{"compound": "Ta-Ni compound Ta₃Ni", "space_group": "Pm3̄m, No. 221", "method": "PBEsol", "volume per atom [A^3/atom]": 16.0}
{"compound": "TiVGe2", "space_group": "P4/mmm", "method": "MACE-MPA-0 (machine-learned potential)", "lowest zone-center optical phonon frequency (negative if imaginary) [cm⁻¹]": 47.15}
{"compound": "rock-salt ScAs", "method": "MACE-MPA-0 (machine-learned potential)", "remark": "without LO-TO splitting", "highest phonon wavenumber at q = 0 (without LO–TO splitting) [cm⁻¹]": 221}
{"compound": "B2 CoAl", "space_group": "Pm-3m", "measured": "Debye temperature = 630 K (calorimetric, adiabatic low-temperature calorimetry)", "method": "PBEsol", "VRH Poisson's ratio": 0.246, "polycrystalline longitudinal sound velocity [km/s]": 7.459, "transverse acoustic velocity v_T in polycrystalline form [km/s]": 4.330, "Debye characteristic temperature from elastic data [K]": 638.5}
{"compound": "ZrTe", "space_group": "P-6m2", "system": "+1.2% uniaxial strain along [0001]", "method": "PBE", "remark": "doubtful", "density of states N(E) averaged over approximately E_F ± 0.2 eV [states/eV per atom]": 0.152}
{"compound": "hexagonal close-packed Rb", "method": "PBEsol", "remark": "doubtful", "average electron speed at the Fermi level [10⁵ m/s]": 6.695}
{"compound": "Sr-Ga compound SrGa₂", "space_group": "P6/mmm, No. 191", "method": "PBE", "density of states N(E) averaged over approximately E_F ± 0.2 eV [states/eV per atom]": 0.457, "average electron speed at the Fermi level [10⁵ m/s]": 5.319}
{"compound": "GaAlN2", "space_group": "P3m1", "system": "-2.4% biaxial strain in the (0001) plane", "method": "PBEsol", "theoretical direct gap E_g,dir [eV]": 2.884}
{"compound": "GaSb-I", "system": "-3% [001] uniaxial strain", "measured": "unstrained GaSb (F-43m): bulk modulus = 56.4 GPa (single crystal, 298 K, from single-crystal elastic constants)", "method": "PBEsol", "B_0 [GPa]": 54}
{"compound": "rock-salt LiF", "system": "+1% biaxial strain parallel to (111)", "measured": "unstrained LiF (Fm-3m): volume = 8.17 Å³/atom (diffraction)", "method": "PBEsol+D3(BJ)", "volume per atom [A^3/atom]": 8.1}
{"compound": "omega-Ti", "measured": "Ti (P63/mmc): volume = 17.66 Å³/atom (diffraction)", "method": "SevenNet-l3i5 (machine-learned potential)", "volume per atom [A^3/atom]": 17.0}
{"compound": "SiC", "space_group": "P3m1, No. 156", "system": "-0.75% biaxial strain parallel to (0001)", "measured": "unstrained SiC (6H, P63mc): band gap = 3.05 eV", "method": "GW (G0W0@PBE)", "theoretical band gap E_g [eV]": 1.18}
{"compound": "Pt-Cu-Al compound Pt₂CuAl", "space_group": "P3m1, No. 156", "method": "PET-OMat-S (machine-learned potential)", "lowest zone-center optical phonon frequency (negative if imaginary) [cm⁻¹]": 49.44}
{"compound": "Ru-Rh compound RuRh", "space_group": "P3̄m1, No. 164", "method": "r²SCAN", "lowest zone-center optical phonon frequency (negative if imaginary) [cm⁻¹]": 111.5}
{"compound": "delafossite CuScO₂", "space_group": "R3̄m, No. 166", "measured": "volume = 12.75 Å³/atom (diffraction)", "method": "r²SCAN", "volume per atom [A^3/atom]": 12.8}
{"compound": "anti-NiAs-type NbN", "measured": "NbN (Fm-3m): plasma energy = 8.89 eV (film, Drude-Lorentz fit to a published dielectric function), plasma energy = 7.17 eV (film, 295 K, Drude-Lorentz fit to published optical spectra)", "method": "r²SCAN", "c13 [GPa]": 163.9, "c33 [GPa]": 666.2, "c44 [GPa]": 210.2, "Drude plasma energy ħω_p averaged over directions [eV]": 3.097, "ħω_p,ab [eV]": 2.899, "bare c-axis plasma frequency ω_p,c [eV]": 3.458}
{"compound": "NaCl-type SnSe", "measured": "SnSe (α, Pnma): shear modulus = 16 GPa, Young's modulus = 39 GPa, Poisson's ratio = 0.22", "method": "PET-OMAD-S (machine-learned potential)", "G_Hill [GPa]": 22.42, "Hill-averaged Young's modulus [GPa]": 59.40, "c11 [GPa]": 136.4, "c12 [GPa]": 16.62, "c44 [GPa]": 9.94, "VRH Poisson's ratio": 0.325}
{"compound": "PbMg2N2", "space_group": "P-3m1", "system": "on the lattice of CaMg2N2", "method": "PBEsol", "mean nearest-neighbour (NN) spacing [Å]": 2.199, "mean bond length between the Pb site and its 6 nearest neighbours [Å]": 2.689}
{"compound": "zirconium vanadium boride (ZrVB₂)", "space_group": "P4/mmm, No. 123", "method": "PW91", "density of states N(E) averaged over approximately E_F ± 0.2 eV [states/eV per atom]": 0.380, "average electron speed at the Fermi level [10⁵ m/s]": 6.179}
{"compound": "Ti-Pt-Co-Al compound TiPtCoAl", "space_group": "P4mm, No. 99", "method": "PET-OMat-S (machine-learned potential)", "remark": "without LO-TO splitting", "highest phonon wavenumber at q = 0 (without LO–TO splitting) [cm⁻¹]": 348}
{"compound": "B2 MgY", "space_group": "Pm-3m", "method": "r²SCAN", "EPC constant λ": 0.387, "300 K electron mean free path [nm]": 4.066}
{"compound": "Al", "space_group": "Fm-3m", "system": "+1.5% biaxial strain in the (001) plane, other dimensions held", "measured": "unstrained Al (Fm-3m): plasma energy = 14.8 eV, plasma energy = 14.9 eV, plasma energy = 12.5 eV (Drude fit to optical data), product of resistivity and mean free path = 7.6 10⁻¹⁶ Ω m² (single crystal, by Fuchs' model, residual resistivity against thickness)", "method": "PBEsol", "density of states N(E) averaged over approximately E_F ± 0.2 eV [states/eV per atom]": 0.393, "average electron speed at the Fermi level [10⁵ m/s]": 14.96, "Drude plasma energy ħω_p averaged over directions [eV]": 12.51, "ħω_p,ab [eV]": 12.57, "bare c-axis plasma frequency ω_p,c [eV]": 12.38, "direction-averaged ρλ [10⁻¹⁶ Ω m²]": 4.944}
{"compound": "ordered Sr₀.₇₅Ca₀.₂₅S", "space_group": "Pm3̄m, No. 221", "method": "PBEsol", "n_e − n_o": 0.000}
{"compound": "alpha-CsHF₂", "space_group": "I4/mcm, No. 140", "measured": "formation enthalpy = -923.8 kJ/mol (single crystal, 298 K)", "method": "PBEsol", "ΔE_f [eV atom⁻¹]": -2.33}
{"compound": "TaNbGe", "space_group": "P3m1", "method": "PBEsol", "Debye characteristic temperature from elastic data [K]": 243.6}
{"compound": "yttrium gold germanide (YAuGe)", "space_group": "P6₃mc, No. 186", "method": "PBE", "ΔE_f [eV atom⁻¹]": -0.85}
{"compound": "AlB₃N₄", "space_group": "P4̄3m, No. 215", "method": "HSE06", "theoretical band gap E_g [eV]": 4.94}
{"compound": "sodium lithium phosphide (NaLi₂P)", "space_group": "Fm3̄m, No. 225", "method": "r²SCAN", "B_0 [GPa]": 41}
{"compound": "scandium indium aluminum nitride (ScInAlN₃)", "space_group": "P3m1, No. 156", "method": "PBEsol", "conduction-band effective mass [mₑ]": 0.52}
{"compound": "ordered Si₀.₅Ge₀.₅", "space_group": "Pmma, No. 51", "system": "ε_biax = -1.5% in the (001) plane, all other strains zero", "method": "PET-OMat-S (machine-learned potential)", "elastic strain energy [meV/atom]": 5.357, "average in-plane normal stress (+ tensile, − compressive) [GPa]": -2.687}
{"compound": "LiBC", "space_group": "P6₃/mmc, No. 194", "system": "+1% [11̄00] uniaxial strain", "method": "CHGNet 0.3.0 (machine-learned potential)", "volume per atom [A^3/atom]": 7.8}
{"compound": "tr3-CaSi₂", "system": "-2.4% [112̄0] uniaxial strain", "measured": "unstrained CaSi2 (3-layer polytype, R-3m): a = 3.825, c = 15.882 Å (powder X-ray diffraction); unstrained CaSi2 (C12, R-3m): density = 2.5 g/cm³", "method": "PBEsol", "c [Å]": 15.71, "mass per unit volume [g/cm3]": 2.470, "mean nearest-neighbour (NN) spacing [Å]": 2.604, "shortest center-to-vertex distance in the Ca coordination polyhedron [Å]": 3.044, "largest Ca–ligand distance in the first coordination shell [Å]": 3.107, "strain averaged over the two transverse directions [%]": 0.493}